At the GGA-PBEsol level, Sn3GeO4 [R3] shows a volume of 16.8 Å³ per atom.
At the N12 level, AuAgCl$_6$ [R-3] shows a volume of 25.1 Å³ per atom.
At the GGA-PBEsol level, tetragonal BaO2 [I4/mmm] (-3% biaxial strain in the (110) plane) shows an energy relative to the unstrained cell of 18.27 meV/atom and a mean in-plane stress, positive in tension of -6.295 GPa.
According to r²SCAN, Sr$_3$Ca$_3$CoCu$_2$Al$_3$ [Cm] (at 2 GPa) has a lattice constant a of 7.362 Å, a lattice constant b of 12.66 Å, a lattice constant c of 7.771 Å, a density of 3.134 g/cm³, a mean distance to the nearest neighbour of 2.768 Å and a shortest distance from Sr to its first shell of neighbours of 3.215 Å.
According to GGA-PBEsol, Na$_2$HgBi [Cmcm] (on the lattice of Na2AuBi) (remark: doubtful) has a density of states within about 0.2 eV of the Fermi level of 0.420 states/eV per atom.
At the HSE level, TaNO [I41md] (-4.5% biaxial strain in the (001) plane, other dimensions held) shows a calculated band gap of 2.93 eV. Experimentally, unstrained TaNO (P21/c) has a band gap of 2.5 eV.
At the GGA-PBEsol level, MgSiN$_2$ [I-42d] (at 15 GPa) (remark: without LO-TO splitting) shows a highest zone-center phonon frequency of 938 cm⁻¹. Experiment gives MgSiN2 (wurtzite-derived orthorhombic, Pna21) at ambient pressure a highest zone-centre phonon of 1026 cm⁻¹ (powder, Raman).
At the rVV10 level, W$_2$VSe$_4$Te$_2$ [P3m1] shows a volume of 23.4 Å³ per atom.
At the PET-OMat-S+D3(BJ) (machine-learned potential) level, Hg5S2Te3 [Imm2] shows a formation energy of -0.11 eV per atom.
At the r²SCAN+SOC level, V2AuC [R3m] shows a volume of 12.3 Å³ per atom.
According to LDA, ordered Cs$_{1.5}$Rb$_{0.5}$Te [P-4m2] (at 0.5 GPa) (remark: without LO-TO splitting) has a highest zone-center phonon frequency of 94 cm⁻¹.
According to PET-OMAD-S (machine-learned potential), ordered Sc$_{0.75}$In$_{0.25}$N [I4/mmm] (-1% uniaxial strain along [001]) has an energy relative to the unstrained cell of 1.164 meV/atom and a uniaxial stress, positive in tension of -3.181 GPa.